compound  space group  system  method  remark  result  observed
Hf2Nb3N5  R-3m, no. 166  pressurized to 10 GPa  PBE  -  average DOS within approximately ±0.2 eV of the Fermi level 0.386 states/eV per atom  -
WMo3S8  P-6m2, no. 187  -  LDA  -  computed band-gap energy 0.70 eV  -
Mg2Co3Ni3C2  Pmmm  -  PBEsol  -  heat of formation -0.16 eV per atom  -
Sb4Bi3Br3  C2/m  at 4 GPa  PBE  doubtful  average DOS within approximately ±0.2 eV of the Fermi level 0.368 states/eV per atom  -
HfSnTi2O8  P2, no. 3  -  PBE  -  V/N 13.0 Å3/atom  -
Cd3Hg2S3Se2  R3m  -0.5% biaxial strain in the (0001) plane  Stillinger-Weber (force field)  -  V/N 25.9 Å3/atom  -
RuO2  Pa-3, no. 205  pressurized to 3 GPa  LAK  -  V/N 9.7 Å3/atom  RuO2 (P42/mnm) at ambient pressure: volume 10.46 Å³/atom (diffraction)
TlInSSe  R3m, no. 160  -  PBEsol  without LO-TO splitting  highest phonon wavenumber at q = 0 (without LO–TO splitting) 225 cm-1  -
gamma′-Fe3PdN  -  -  LDA  -  average DOS within approximately ±0.2 eV of the Fermi level 1.008 states/eV per atom; spin polarization near EF -53.63 %; maximum spin magnetic moment on a single atom 2.402 Bohr magnetons  -
Tl2ClI  -  freestanding sheet, +1.5% equibiaxial in-plane strain  PBEsol  -  computed minimum vertical band gap 2.315 eV  -
HfTi3Si4  Pm  -  PBE  -  average DOS within approximately ±0.2 eV of the Fermi level 0.303 states/eV per atom  -
rutile SnO2  P42/mnm, no. 136  biaxially strained by -1.6% in the (001) plane  LDA  without LO-TO splitting  highest phonon wavenumber at q = 0 (without LO–TO splitting) 777 cm-1  unstrained SnO2 (rutile, P42/mnm): highest zone-centre phonon 777 cm⁻¹ (single crystal, B2g mode)
Ga-III  I4/mmm  -  LDA  -  computed band-gap energy 0.00 eV  Ga (Cmce): band gap 0 eV (a metal, no gap)
Pb2ZrTiO6  P4/mmm, no. 123  relaxed from Pmmm  SevenNet-l3i5 (machine-learned potential)  -  heat of formation -2.32 eV per atom  -
tetragonal SrRuO3  I4/mcm, no. 140  -  MS2  doubtful: it includes the strain energy of another functional's geometry  heat of formation -1.98 eV per atom  -
Mn2PCl  P3m1  no spin  LDA  doubtful: it includes the strain energy of another functional's geometry  energy referenced to the solution from a ferromagnetic initial guess -197.7 meV per Mn atom  -
Al4Sb3As  P-43m, no. 215  -  PBEsol  doubtful: it includes the strain energy of another functional's geometry  heat of formation -0.18 eV per atom  -
Pb2SSe  R-3m, no. 166  -  PBE  -  density 7.658 g cm⁻³; mean NN distance 3.035 Å; a-axis length 4.318 Å; length of lattice vector c 21.16 Å; avg. NN distance at the Pb site (6 neighbors) 3.054 Å  -
2H delafossite CuGaO2  -  (0001) plane strained biaxially by -1.5%, remaining dimensions unchanged  PET-OMAD-S (machine-learned potential)  -  energy relative to the unstrained structure 5.135 meV per atom; average in-plane normal stress (+ tensile, − compressive) -5.214 GPa  -
Sn2STe  R-3m, no. 166  -  PBE  -  V/N 29.1 Å3/atom  -
InGa4N5  R3m, no. 160  -  GFN1-xTB (tight binding)  -  C44 42.83 GPa  -
W3Mo5N8  P-6m2, no. 187  (0001) plane strained biaxially by -2.25%, remaining dimensions unchanged  MACE-MPA-0 (machine-learned potential)  -  energy relative to the unstrained structure 36.76 meV per atom; average in-plane normal stress (+ tensile, − compressive) -28.27 GPa  -
HfWN2  P-3m1  -  WC  -  average DOS within approximately ±0.2 eV of the Fermi level 0.211 states/eV per atom; avg. Fermi velocity vF 4.372 10⁵ m/s  -
HfSi5C4Ge2  Pmm2, no. 25  biaxially strained by +0.8% in the (100) plane  GFN1-xTB (tight binding)  -  computed band-gap energy 0.00 eV  -